r²SCAN+rVV10 run on Rb2LiSbCl6 (P-3m1) finished: volume = 27.5 Å³/atom
r²SCAN+rVV10 run on KNa4Cl5 (I4/m) finished: volume = 23.5 Å³/atom
r²SCAN+D3 run on Li2NH (lithium imide) (P2_1/m) finished: volume = 7.5 Å³/atom
rev-vdW-DF2 run on NaSnP (P6_3mc) finished: volume = 26.2 Å³/atom
r²SCAN run on Ca6NiGe (Amm2) finished: volume = 31.9 Å³/atom
r²SCAN+rVV10 run on K2Au2SbTe (P-6m2) finished: volume = 30.8 Å³/atom
r²SCAN run on Cu10ZnNiTe8 (P-4) finished: volume = 20.6 Å³/atom
r²SCAN run on BaBiCuS3 (Cmcm) finished: volume = 24.1 Å³/atom
r²SCAN run on Hf8Pd7BeSn8 (F-43m) finished: volume = 20.9 Å³/atom
r²SCAN run on LuSF (R-3m) finished: volume = 18.3 Å³/atom; vs expt.: volume = 18.72 Å³/atom (diffraction)
r²SCAN+rVV10 run on K2MoO3Se (C2/m) finished: volume = 20.8 Å³/atom
r²SCANh run on NaTl(IO3)2 (R3) finished: volume = 17.4 Å³/atom
r²SCAN run on CsSbF6 (R-3) finished: volume = 18.1 Å³/atom; vs expt.: volume = 18.62 Å³/atom (diffraction)
r²SCAN+rVV10 run on TlLaSe2 (P6_3/mmc) finished: volume = 31.7 Å³/atom
r²SCAN+rVV10 run on Ti3PdN (I4/mcm) finished: volume = 13.6 Å³/atom
r²SCAN run on InVO4 (indium vanadate) (I4_1/amd) finished: volume = 12.2 Å³/atom; vs expt.: InVO4 (Cmcm): volume = 13.53 Å³/atom (diffraction)
r²SCAN+rVV10 run on Lu4AgC2I (P-6m2) finished: volume = 19.9 Å³/atom
r²SCANh run on CsF3 (cesium trifluoride) (R-3m) finished: volume = 19.2 Å³/atom
r²SCAN run on Au5Hg (C2/m) finished: volume = 18.1 Å³/atom
r²SCAN+rVV10 run on BCl3 (boron trichloride) (P6_3/m) finished: volume = 24.8 Å³/atom; vs expt.: volume = 26.21 Å³/atom (diffraction)
HSE06+D3 run on NbO2Br (niobium dioxide bromide) (P2_1/m) finished: volume = 16.8 Å³/atom
r²SCAN+rVV10 run on BaHfTeSe2 (Pnma) finished: volume = 29.6 Å³/atom
PBE0 run on Nb4ReOs3 (Im-3m) finished: volume = 15.8 Å³/atom
r²SCAN+rVV10 run on Li3Au2I5 (C222_1) finished: volume = 32.8 Å³/atom
r²SCAN+D3 run on BaGaSiH (P-3m1) finished: volume = 20.5 Å³/atom; vs expt.: BaGaSiH (P3m1): volume = 21.11 Å³/atom (diffraction)
GGA-PBEsol run on NaPtSb (F-43m) finished: volume = 21.5 Å³/atom
rev-vdW-DF2 run on CaBiBr2 (R-3m) finished: volume = 34.7 Å³/atom
r²SCAN run on LiMg2Ni2Sb2 (I-42d) finished: volume = 16.6 Å³/atom
r²SCAN+D4 run on LiCd2Br2Cl3 (P3m1) finished: volume = 25.9 Å³/atom
r²SCAN+rVV10 run on AgO (C2/c) finished: volume = 13.3 Å³/atom; vs expt.: AgO (P21/c): volume = 13.33 Å³/atom (diffraction)
r²SCAN+rVV10 run on SrMn2P2 (P-3m1) finished: volume = 20.9 Å³/atom
r²SCAN run on In2Ga2Si3O10 (Fdd2) finished: volume = 16.8 Å³/atom